Simulation summary

trigonal CdMgTe₆Zn₄ (No. 156) by SevenNet-l3i5 (machine-learned potential) (remark: without LO-TO splitting) → highest phonon wavenumber at q = 0 (without LO–TO splitting) 253 cm⁻¹
monoclinic Al₈TaTi₃ (No. 8) by PET-OMat-S (machine-learned potential) (remark: without LO-TO splitting) → highest phonon wavenumber at q = 0 (without LO–TO splitting) 385 cm⁻¹
rhombohedral LaY₄ (No. 166) by HSE (remark: without LO-TO splitting) → highest phonon wavenumber at q = 0 (without LO–TO splitting) 132 cm⁻¹
trigonal ordered In₀.₅Ga₀.₅Sb (No. 156) by GGA-PBEsol (remark: without LO-TO splitting) → highest phonon wavenumber at q = 0 (without LO–TO splitting) 205 cm⁻¹
B2 MnNi (Pm-3m) by r²SCAN (remark: without LO-TO splitting) → highest phonon wavenumber at q = 0 (without LO–TO splitting) 257 cm⁻¹
tetragonal AgAu₂Sb (No. 123) by HSE (remark: without LO-TO splitting) → highest phonon wavenumber at q = 0 (without LO–TO splitting) 126 cm⁻¹
orthorhombic Co₅Fe₂ (No. 71) by MACE-MPA-0 (machine-learned potential) (remark: without LO-TO splitting) → highest phonon wavenumber at q = 0 (without LO–TO splitting) 218 cm⁻¹
tetragonal CoNi₂PtW₂ (No. 99) by LDA (remark: without LO-TO splitting) → highest phonon wavenumber at q = 0 (without LO–TO splitting) 253 cm⁻¹
cubic Cl₆CsNaTlY (No. 216) by LDA (remark: without LO-TO splitting) → highest phonon wavenumber at q = 0 (without LO–TO splitting) 313 cm⁻¹
tetragonal Ag₃Au₅Zr₄ (No. 107) by EAM (force field) (remark: doubtful: it relaxed to a cell whose proportions differ from the given one's by over 8%; without LO-TO splitting) → highest phonon wavenumber at q = 0 (without LO–TO splitting) 181 cm⁻¹
Ir3Ge (Pm-3m) by rVV10 (remark: without LO-TO splitting) → highest phonon wavenumber at q = 0 (without LO–TO splitting) 178 cm⁻¹
trigonal Al₃O₁₄SbSi₂Sr₃ (No. 150) by CHGNet 0.3.0+D3(BJ) (machine-learned potential) (remark: without LO-TO splitting) → highest phonon wavenumber at q = 0 (without LO–TO splitting) 927 cm⁻¹
rhombohedral FLuS (No. 166), +2.25% shear strain between [0001] and [11-20] by r²SCAN (remark: without LO-TO splitting) → highest phonon wavenumber at q = 0 (without LO–TO splitting) 474 cm⁻¹
Ga4PAsSb2 (Amm2) by LDA (remark: without LO-TO splitting) → highest phonon wavenumber at q = 0 (without LO–TO splitting) 329 cm⁻¹
ScCu2O4 (I41/a) by MACE-MPA-0 (machine-learned potential) (remark: without LO-TO splitting) → highest phonon wavenumber at q = 0 (without LO–TO splitting) 571 cm⁻¹
monoclinic As₄C₂O₄Se₃ (No. 15) by r2SCAN+D4 (remark: without LO-TO splitting) → highest phonon wavenumber at q = 0 (without LO–TO splitting) 1476 cm⁻¹
orthorhombic Br₂CSe₄ (No. 33), at 1.5 GPa by rVV10 (remark: without LO-TO splitting) → highest phonon wavenumber at q = 0 (without LO–TO splitting) 837 cm⁻¹
monoclinic Al₅Pt₂Ti (No. 10) by EAM (force field) (remark: without LO-TO splitting) → highest phonon wavenumber at q = 0 (without LO–TO splitting) 333 cm⁻¹
layered perovskite calcium pyroniobate (No. 4) by GGA-PBEsol (remark: without LO-TO splitting) → highest phonon wavenumber at q = 0 (without LO–TO splitting) 860 cm⁻¹
In7GaAs5Sb3 (R3m) by GGA-PBEsol (remark: without LO-TO splitting) → highest phonon wavenumber at q = 0 (without LO–TO splitting) 241 cm⁻¹
NbWCo8 (P4/m) by MACE-MPA-0 (machine-learned potential) (remark: without LO-TO splitting) → highest phonon wavenumber at q = 0 (without LO–TO splitting) 231 cm⁻¹
CS2 (P42/mnm) by HSE06+D3 (remark: without LO-TO splitting) → highest phonon wavenumber at q = 0 (without LO–TO splitting) 1553 cm⁻¹ [observed: CS2 (Cmce): highest zone-centre phonon 1530 cm⁻¹ (ATR infrared)]
tetragonal Fe₃Mn₂Pt₅ (No. 123) by GGA-PBEsol (remark: not the ground state; without LO-TO splitting) → highest phonon wavenumber at q = 0 (without LO–TO splitting) 262 cm⁻¹
orthorhombic KLaO₆Ti₂ (No. 38), started as Cm by GGA-PBEsol (remark: without LO-TO splitting) → highest phonon wavenumber at q = 0 (without LO–TO splitting) 736 cm⁻¹